CsKF2 [P4/mmm] by DFT-LDA -> calculated largest eigenvalue gap in the neighborhood of the Fermi level 4.603 eV, calculated energy gap between occupied and unoccupied states 4.603 eV
InGa2Al2N5 [Cm] by HSE06@PBE -> calculated largest eigenvalue gap in the neighborhood of the Fermi level 2.157 eV, calculated energy gap between occupied and unoccupied states 2.157 eV
Hf2ZrTiO8 [P-42m], Y substituting for Hf (Y_Hf), on 1 of 4 sublattice sites by DFT (PBEsol) -> calculated largest eigenvalue gap in the neighborhood of the Fermi level 3.405 eV, calculated energy gap between occupied and unoccupied states 0.000 eV
SbSeBr [Pnma] by DFT-LDA -> calculated largest eigenvalue gap in the neighborhood of the Fermi level 1.234 eV, calculated energy gap between occupied and unoccupied states 1.234 eV; vs experiment: band gap 1.92 eV (single crystal, photoconductivity spectrum)
Mg3CdF8 [P2/m], neutral F vacancy (site 4 of 4), 24-atom cell by DFT (PBEsol) -> calculated largest eigenvalue gap in the neighborhood of the Fermi level 3.675 eV, calculated energy gap between occupied and unoccupied states 0.000 eV
Ga2AlPAs2 [Pm], neutral As-on-P antisite (As_P) (next to 3 Al and 1 Ga), 24-atom host supercell by r2SCAN meta-GGA -> calculated largest eigenvalue gap in the neighborhood of the Fermi level 1.562 eV, calculated energy gap between occupied and unoccupied states 1.562 eV
Sn3Ge2SiN8 [Pm], vanadium substituting for Sn (site 1 of 3), 16.7% V substitution by r2SCAN0 (remark: doubtful) -> calculated largest eigenvalue gap in the neighborhood of the Fermi level 3.078 eV
MgZnO2 [P-3m1], neutral Mg-on-Zn antisite (site 1 of 2), 48-atom cell by HSE06@PBE -> calculated largest eigenvalue gap in the neighborhood of the Fermi level 3.958 eV, calculated energy gap between occupied and unoccupied states 3.958 eV; vs experiment: MgZnO2 (alloy, P63mc): band gap 4.5 eV (film)
Al3As2Sb [P3m1], Ge substituting for Sb (Ge_Sb), on 1 of 4 sublattice sites by DFT (PBE) (remark: doubtful: the moment doesn't fit the electron count, so bands are partly filled on this k-mesh) -> calculated largest eigenvalue gap in the neighborhood of the Fermi level 0.454 eV, calculated energy gap between occupied and unoccupied states 0.000 eV
Y2Sc3AlN6 [Cm], neutral N vacancy (V_N) (next to 1 Sc and 4 Y), 36-atom host supercell by DFT (PBEsol) -> calculated largest eigenvalue gap in the neighborhood of the Fermi level 0.389 eV, calculated energy gap between occupied and unoccupied states 0.000 eV
Y2TaNbO8 [C2] by HSE03 -> calculated largest eigenvalue gap in the neighborhood of the Fermi level 4.911 eV, calculated energy gap between occupied and unoccupied states 4.911 eV
wurtzite BN, neutral N vacancy (V_N), biaxial ε∥ = +1.5% on (0001), 36 atoms/cell by HSE06 hybrid DFT -> calculated largest eigenvalue gap in the neighborhood of the Fermi level 3.735 eV, calculated energy gap between occupied and unoccupied states 0.000 eV, net spin magnetic moment per cell 0.997 Bohr magnetons, highest spin moment of any atom 0.147 Bohr magnetons; vs experiment: undoped BN (h-BN, P63/mmc): band gap 5.9 eV (approximate)
Sn4S5Se3 [Pm], neutral Se vacancy (V_Se) (site 2 of 3), 24-atom host supercell by r2SCAN meta-GGA -> calculated largest eigenvalue gap in the neighborhood of the Fermi level 0.311 eV, calculated energy gap between occupied and unoccupied states 0.311 eV; vs experiment: undoped SnS1.25Se0.75 (alloy, P-3m1): optical gap 1.71 eV (300 K, piezoreflectance)
LiAlO2 [P41212], N substituting for O (N_O), 6.25% N substitution by B3LYP (remark: doubtful) -> calculated largest eigenvalue gap in the neighborhood of the Fermi level 3.205 eV
BaSrScTaO6 [F-43m] by DFT (PBE) -> calculated largest eigenvalue gap in the neighborhood of the Fermi level 3.152 eV, calculated energy gap between occupied and unoccupied states 3.152 eV
SrLa2P2Cl2 [Cc], neutral P self-interstitial (P_i), 28-atom host supercell by PW91 -> calculated largest eigenvalue gap in the neighborhood of the Fermi level 0.493 eV, calculated energy gap between occupied and unoccupied states 0.000 eV
BiSb3Se3Te3 [P1], neutral Te vacancy (V_Te) (next to 1 Bi and 2 Sb), 30-atom host supercell by HSE06@PBE -> calculated largest eigenvalue gap in the neighborhood of the Fermi level 0.271 eV, calculated energy gap between occupied and unoccupied states 0.271 eV
ZnSiO3 [Imm2], N substituting for O (N_O) (site 4 of 4), 5.56% N substitution by PBEsol0 (remark: doubtful) -> calculated largest eigenvalue gap in the neighborhood of the Fermi level 3.078 eV
HfGe2SiO8 [Cmmm], neutral Ge vacancy (V_Ge), 24-atom host supercell by r2SCAN meta-GGA -> calculated largest eigenvalue gap in the neighborhood of the Fermi level 2.496 eV, calculated energy gap between occupied and unoccupied states 0.000 eV
Ga2AlAs3 [P63mc], Zn substituting for Ga (Zn_Ga) (site 2 of 2), on 1 of 12 sublattice sites by DFT-LDA -> calculated largest eigenvalue gap in the neighborhood of the Fermi level 0.456 eV, calculated energy gap between occupied and unoccupied states 0.000 eV
GaAl5N6 [P3m1], Mg substituting for Al (Mg_Al) (site 3 of 5), on 1 of 20 sublattice sites by DFT (PBEsol) (remark: doubtful: the moment doesn't fit the electron count, so bands are partly filled on this k-mesh) -> calculated largest eigenvalue gap in the neighborhood of the Fermi level 3.302 eV, calculated energy gap between occupied and unoccupied states 0.000 eV
beta-H2CdO2, -1.6% biaxial strain in the (0001) plane, indexed on the ordered cell by B3LYP -> calculated largest eigenvalue gap in the neighborhood of the Fermi level 3.761 eV, calculated energy gap between occupied and unoccupied states 3.761 eV; vs experiment: H2CdO2 (P-3m1): band gap 4.45 eV (nanostructure, 40 nm, optical absorption)
CdS [P-3m1], Zn substituting for Cd, 1 in 18 by B3LYP -> calculated largest eigenvalue gap in the neighborhood of the Fermi level 2.010 eV, calculated energy gap between occupied and unoccupied states 2.010 eV; vs experiment: undoped CdS (wurtzite, P63mc): band gap 2.42 eV (at Γ)
beta-Ga2Se3, neutral Se vacancy (V_Se) (site 3 of 3), 30-atom host supercell by B3LYP -> calculated largest eigenvalue gap in the neighborhood of the Fermi level 2.411 eV, calculated energy gap between occupied and unoccupied states 2.411 eV; vs experiment: undoped Ga2Se3 (β, Cc): band gap 1.98 eV (300 K, electrical)
WMoSe3Te [P3m1] by HSEsol -> calculated largest eigenvalue gap in the neighborhood of the Fermi level 1.096 eV, calculated energy gap between occupied and unoccupied states 1.096 eV
HfSi3O8 [C2] by HSE06@PBE -> calculated largest eigenvalue gap in the neighborhood of the Fermi level 6.899 eV, calculated energy gap between occupied and unoccupied states 6.899 eV
Hf3SSe5 [P3m1] by DFT (PBE) -> calculated largest eigenvalue gap in the neighborhood of the Fermi level 0.520 eV, calculated energy gap between occupied and unoccupied states 0.520 eV
BaSi6N8 [Imm2], S substituting for N (S_N) (site 3 of 3), on 1 of 16 sublattice sites by HSE03 (remark: doubtful: the moment doesn't fit the electron count, so bands are partly filled on this k-mesh) -> calculated largest eigenvalue gap in the neighborhood of the Fermi level 3.435 eV, calculated energy gap between occupied and unoccupied states 0.000 eV, net spin magnetic moment per cell 0.749 Bohr magnetons, highest spin moment of any atom 0.020 Bohr magnetons
CsCl-type CsBr, Te substituting for Br (Te_Br), on 1 of 16 sublattice sites by HSE06 hybrid DFT -> calculated largest eigenvalue gap in the neighborhood of the Fermi level 3.220 eV, calculated energy gap between occupied and unoccupied states 1.230 eV, net spin magnetic moment per cell 1 Bohr magnetons, highest spin moment of any atom 0.462 Bohr magnetons; vs experiment: undoped CsBr (Pm-3m): band gap 7.18 eV
Ge2SiN4 [Fd-3m] by DFT-LDA -> calculated largest eigenvalue gap in the neighborhood of the Fermi level 1.769 eV, calculated energy gap between occupied and unoccupied states 1.769 eV
CaF2 [I4/mmm], Lu substituting for Ca (Lu_Ca), biaxial ε∥ = +1% on (001), doping level 1/8 by r2SCAN meta-GGA -> calculated largest eigenvalue gap in the neighborhood of the Fermi level 7.107 eV, calculated energy gap between occupied and unoccupied states 0.000 eV; vs experiment: undoped CaF2 (Fm-3m): band gap 11.6 eV
YSc2In3N6 [Cm], neutral Y-on-Sc antisite (Y_Sc) (site 1 of 2), 24-atom host supercell by r2SCAN+rVV10 -> calculated largest eigenvalue gap in the neighborhood of the Fermi level 1.942 eV, calculated energy gap between occupied and unoccupied states 1.942 eV